First-principles data

Compound  Symmetry  System  Functional  Remark  Result  experiment
trigonal AsSCl  P3m1  at the lattice parameters of SbSCl  PET-MAD-S 1.6+D3(BJ) (machine-learned potential)  without LO-TO splitting  top optical phonon 275 cm-1  -
orthorhombic ZnBeS₂  Pmc2₁  -  HSE06+BSE  -  refractive index at 589 nm with excitons 2.552  -
AgCNS  R3m  +1.5% uniaxial strain along [1-100], other dimensions held  DFT (r2SCAN)  -  energy relative to the unstrained cell 0.413 meV/atom; uniaxial stress, positive in tension 0.388 GPa  -
tetragonal copper(II) oxide  P4₂/mmc  at the lattice parameters of AgO  hybrid DFT (HSE06)  -  density of states within about 0.2 eV of the Fermi level 0.417 states/eV per atom; mean Fermi velocity 3.835 10⁵ m/s  -
HgAs2  P-3m1  -  DFT (LDA)  -  elastic constant C44 19.62 GPa; Poisson's ratio (Hill average) 0.329; longitudinal speed of sound in a polycrystal 2.923 km/s; transverse speed of sound in a polycrystal 1.476 km/s; elastic Debye temperature 177.2 K  -
orthorhombic GaV  Cmcm  -  GAM  -  volume 14.2 Å³/atom  -
orthorhombic chlorosilane  Pmn2₁  -  rVV10  -  lowest optical phonon at the zone centre (negative if imaginary) 67.27 cm⁻¹  -
trigonal MoCaAsO₆  P312  -  DFT (r2SCAN)  -  density 4.582 g/cm³; mean distance to the nearest neighbour 1.918 Å; lattice constant a 5.079 Å; lattice constant c 4.979 Å; mean distance from the Ca site to its 6 nearest neighbours 2.414 Å  -
tetragonal In₄BaGeSi₂  P4/mmm  -  hybrid DFT (HSE06)  -  calculated band gap 0.00 eV  -
CuCdGaS3  Cm  -  HLE16  -  mean electronic relative permittivity 5.226; long-wavelength refractive index (mean over directions) 2.286  -
cubic Ag₅La  F4̄3m  -  vdW-DF-cx  -  lowest optical phonon at the zone centre (negative if imaginary) 58.59 cm⁻¹  -
orthorhombic Pt₂Rh₂VTi₃  Fmmm  -  DFT-PBEsol  not the ground state; doubtful  longitudinal speed of sound in a polycrystal 5.482 km/s; transverse speed of sound in a polycrystal 2.782 km/s; elastic Debye temperature 381.7 K  -
hexagonal CoRuTa  P6₃/mmc  pressure: 3 GPa  SG4  -  density of states within about 0.2 eV of the Fermi level 0.647 states/eV per atom  -
trigonal In₂NSb  P3m1  -  DFT (r2SCAN)  doubtful  density of states within about 0.4 eV of the Fermi level 0.355 states/eV per atom  -
δ-yttrium(II) hydride  Fm3̄m  -  DFT (r2SCAN)  -  electron-phonon coupling constant λ 0.307; electrons' mean free path at 300 K 9.386 nm  -
trigonal MoTiGeC₃  P3m1  biaxially strained by +1.6% in the (0001) plane  DFT-PBEsol  -  density of states within about 0.4 eV of the Fermi level 0.211 states/eV per atom; energy relative to the unstrained cell 7.171 meV/atom; mean in-plane stress, positive in tension 5.516 GPa  -
Al5As3Sb2  Imm2  -  DFT (r2SCAN)  doubtful: two programs disagree under PBEsol  lattice constant b 20.83 Å  -
orthorhombic SnZn₂Cs₄Si  Amm2  -  SCAN  doubtful: it includes the strain energy of another functional's geometry  energy of formation -0.16 eV/atom  -
monoclinic ZnMgCdSSe₂  Cc  +0.75% uniaxial strain parallel to [010]  r2SCAN-L  -  calculated band gap 1.93 eV  -
Sc2Te  I4/mmm  -3% biaxial strain in the (001) plane  BEEF-vdW  -  volume 22.1 Å³/atom  -
AlB2-type HfB2  P6/mmm  -  WC  -  density of states within about 0.2 eV of the Fermi level 0.099 states/eV per atom  -
rhombohedral AcNaTe₂  R3̄m  -  DFT-PBEsol  -  mean electronic relative permittivity 6.887; long-wavelength refractive index (mean over directions) 2.624; birefringence (extraordinary less ordinary index) -0.248  -
tetragonal hafnium germanate  I4₁/a  biaxially strained by +1.2% in the (001) plane  SevenNet-l3i5 (machine-learned potential)  -  volume 10.7 Å³/atom  unstrained HfGeO4 (I41/a): volume = 10.34 Å³/atom (diffraction)
orthorhombic Mo₃Nb₂  Fmmm  -  PET-OMat-S (machine-learned potential)  -  highest zone-centre vibration of the computed cell 250.8 cm⁻¹  -
monoclinic Al₂Sc₃YN₆  P2/m  -  DFT (r2SCAN)  -  lowest optical phonon at the zone centre (negative if imaginary) -85.78 cm⁻¹  -
orthorhombic IrPS  Pmn2₁  -  r2SCAN-L  -  energy of formation -0.77 eV/atom  -
monoclinic GaInSSe₂  Cc  -  optB88-vdW  -  volume 26.5 Å³/atom  -
rhombohedral sodium yttrium sulfide  R3m  -  DFT-PBEsol  -  volume 22.6 Å³/atom  NaYS2 (R-3m): volume = 22.49 Å³/atom (302 K, diffraction)
tetragonal SnHgAgCuS₄  I4̄  biaxially strained by +2.25% in the (001) plane  hybrid DFT (HSE06)  -  volume 23.4 Å³/atom  -
tetragonal HfTiCN  I4̄m2  -  DFT-PBEsol  -  phonon-limited resistivity at 300 K 18.3 μΩ cm  -
hexagonal cesium orthoborate  P6₃/m  -  hybrid DFT (HSE06)  -  calculated band gap 1.94 eV  -
orthorhombic Pt₂Ta  Cmcm  -1.5% uniaxial strain parallel to [100]  optB88-vdW  -  volume 16.3 Å³/atom  unstrained Pt2Ta (Cmcm): volume = 15.90 Å³/atom (diffraction)